[r2SCAN meta-GGA] Rb2BaNb2O7 [C2/m], (001) surface plane: surface energy = 0.16 J/m²
[r²SCAN+rVV10] Ti10Sn3Sb3 [P-62m], (0001) surface plane: surface energy = 1.42 J/m²
[Boltzmann transport with scattering in proportion to the density of states (r²SCAN's bands fitted to HSE06's, with spin-orbit coupling)] Bi3InTe6 [R3m], temperature: 300, bands: hse06, doping: 19: Seebeck coefficient with 10¹⁹ electrons per cm³ at 300 K, with scattering in proportion to the density of states = -77 μV/K, Seebeck coefficient with 10¹⁹ holes per cm³ at 300 K, with scattering in proportion to the density of states = 30 μV/K
[r²SCAN, at 300 K with vibrations] clinopyroxene magnesium metagermanate: volume at 300 K with vibrations by r2SCAN = 11.01 Å³ per atom; vs experiment: volume = 10.88 Å³/atom (293 K, diffraction)
[the bands' velocities (r²SCAN, with PBEsol's spin-orbit correction)] SrPtIn [Pnma]: plasma energy in r2SCAN = 3.54 eV
[r2SCAN meta-GGA] platinum digermanide (PtGe2) [Pnnm]: shear modulus = 61 GPa, Young's modulus = 158 GPa
[r2SCAN meta-GGA] SrCaYBiO6 [P-1]: calculated Kane energy of the transition across the least direct gap = 0.07 eV
[r2SCAN meta-GGA] Mg4Rh7As6 [Im-3m], anion: As: energy of hydrolysis to AsH3 = -1.41 eV per H₂O
[r²SCAN+DMFT at 600 K with a fixed double counting, paramagnetic, with an assumed rate for phonons] Mn7Pt9 [I4/mmm]: resistivity at 600 K by DMFT = 93 μΩ cm, Seebeck coefficient at 600 K by DMFT = 18 μV/K
[r2SCAN meta-GGA] Sr2Cu5Al5 [Cmmm], (130) surface plane: surface energy = 1.18 J/m²
[HSE06 hybrid DFT] Na5AsSe4Br2 [Amm2]: calculated least direct gap = 2.22 eV
[r2SCAN meta-GGA] RbPrTe4 [P4/nbm]: shear modulus = 16 GPa, Young's modulus = 40 GPa
[r2SCAN meta-GGA] Rb2GeS3 [C2/m]: density = 3.03 g/cm³, energy above competing phases = -29 meV/atom, cohesive energy = 3.49 eV/atom
[r²SCAN+DMFT at 600 K with a fixed double counting, paramagnetic, with an assumed rate for phonons] XA-type Fe2CoSi: resistivity at 600 K by DMFT = 181 μΩ cm, Seebeck coefficient at 600 K by DMFT = -31.2 μV/K
[r2SCAN meta-GGA] manganese orthotellurate (Mn3TeO6) [R-3] (remark: without scattering by spins): lattice thermal conductivity along a at 300 K by the Boltzmann equation in r2SCAN = 3.57 W/(m K), lattice thermal conductivity along b at 300 K by the Boltzmann equation in r2SCAN = 3.57 W/(m K), lattice thermal conductivity along c at 300 K by the Boltzmann equation in r2SCAN = 2.99 W/(m K), mean lattice thermal conductivity with one isotope of each element at 300 K by the Boltzmann equation in r2SCAN = 3.38 W/(m K), lattice thermal conductivity in its best direction at 300 K by the Boltzmann equation in r2SCAN = 3.57 W/(m K)
[r2SCAN meta-GGA] SRO (SrRuO3) [Pnma], (210) surface plane: surface energy = 1.46 J/m²
[r2SCAN meta-GGA] MnCo5 [P-3m1]: formation energy = -0.07 eV per atom
[r²SCAN+rVV10] Hg3BeSe4 [I-42m]: volume = 25.4 Å³ per atom
[r²SCAN, from the Fermi surface] gamma2-AuZn3: mean plasma frequency = 4.73 eV
[DFT (PBEsol)] MnFe2Co4Ge [I4/mmm]: phonon-limited resistivity at 300 K along the best direction = 7.89 μΩ cm, mean spin polarisation of a current that phonons alone scatter = 89 %, size of the mean spin polarisation of a current that phonons alone scatter = 89 %, largest spin polarisation along any direction of a current that phonons alone scatter = 91 %
[r2SCAN meta-GGA] Ba2AuIn5 [Amm2]: formation energy = -0.55 eV per atom
[r2SCAN meta-GGA] BaAg2Te2 [Pnma]: magnetic moment = 0.00 μB per atom
[r2SCAN meta-GGA] ordered Ag2Se2.5S0.5 [Pmmn], (101) surface plane: work function = 5.50 eV
[r²SCAN+rVV10] Gd4Al4O11 [Pm]: bulk modulus = 186 GPa
[r²SCAN, with independent particles] Hf5C4N [C2/m]: film's extinction coefficient k at 365 nm = 1.63, film's refractive index n at 365 nm = 2.74
[DD-r²SCANH with spin-orbit coupling] CaTe3O8 [P4_2/m]: calculated band gap = 4.40 eV
[r²SCAN+rVV10] ThAgSn2 [I4/mmm]: formation energy = -0.46 eV per atom
[r2SCAN meta-GGA] Mg3SeS2 [Cc]: magnetic moment = 0.00 μB per atom
[r2SCAN meta-GGA] ZrNbSb [I4/mmm]: volume = 21.2 Å³ per atom
[r2SCAN meta-GGA] zinc aluminum selenide (ZnAl2Se4) [I-4]: density = 4.27 g/cm³, energy above competing phases = -30 meV/atom, cohesive energy = 3.67 eV/atom; vs experiment: density = 4.37 g/cm³ (chalcopyrite type)
[phonons at Γ and the response to a field (r²SCAN)] MgZnTeSe [Pca21], temperature: 900, bands: hse06, carriers: electrons, doping: 19: static permittivity, as AMSET was given it = 8.4, polar phonon's effective energy = 32 meV
[r2SCAN meta-GGA] Zr3AuS [Cmcm]: free path beyond which half of the heat is carried at 300 K by the Boltzmann equation in r2SCAN = 15.0 nm, share of the heat-carrying phonons' scattering that is by four-phonon collisions at 300 K by the Boltzmann equation in r2SCAN = 6.0 %, rise in the lattice thermal conductivity in r2SCAN at 300 K with one isotope of each element = 5.34 %